First-principles data

- VW2Ge3Si3 in Cm, -3% biaxial strain in the (001) plane: PET-MAD-S 1.6 (machine-learned potential) V/N 13.2 A^3/atom
- BiInO3 in R32: PBEsol V/N 14.6 A^3/atom; vs measured: BiInO3 (Pna21): volume = 13.99 Å³/atom (diffraction)
- alpha-MoCl3: rVV10 V/N 22.7 A^3/atom; vs measured: volume = 22.22 Å³/atom (diffraction)
- CaMg2Sb2 in P-3m1, -1.2% biaxial strain in the (10-10) plane: PET-MAD-S 1.6 (machine-learned potential) V/N 27.9 A^3/atom; vs measured: unstrained CaMg2Sb2 (P-3m1): volume = 28.51 Å³/atom (diffraction)
- Mg2Cd4ZnSe7 in R3m, +1% uniaxial strain along [0001]: PET-OMAD-S (machine-learned potential) V/N 26.8 A^3/atom
- graphite (C) in P63/mmc, +0.5% biaxial strain in the (0001) plane: optB88-vdW V/N 8.8 A^3/atom; vs measured: unstrained C (P63/mmc): volume = 8.82 Å³/atom (diffraction)
- Pb5CdTe6 in C2/m: SevenNet-0 (machine-learned potential) V/N 34.3 A^3/atom
- GaAl4P5 in Imm2: LDA V/N 20.1 A^3/atom
- Au in Fm-3m: PBEsol V/N 17.2 A^3/atom; vs measured: volume = 16.88 Å³/atom (293 K, diffraction)
- Li4SrSe2Br2 in P4/mmm: SevenNet-0+D3(BJ) (machine-learned potential) V/N 24.1 A^3/atom
- Cs2Pb2Cl3I3 in P-4m2: r2SCAN+rVV10 V/N 43.1 A^3/atom
- CuAlTe2 in P3m1, at 6 GPa: MACE-MPA-0 (machine-learned potential) V/N 25.5 A^3/atom
- GeSi2N4 in Imma: SevenNet-l3i5 (machine-learned potential) V/N 9.0 A^3/atom
- Cd3Mn2Te5 in R-3m, +0.75% uniaxial strain along [11-20]: PBEsol (remark: not the ground state) V/N 25.3 A^3/atom
- Ru2Co3Si10 in R-3m: r2SCAN V/N 13.4 A^3/atom
- La2PtO4 in I4/mmm: PBE V/N 15.4 A^3/atom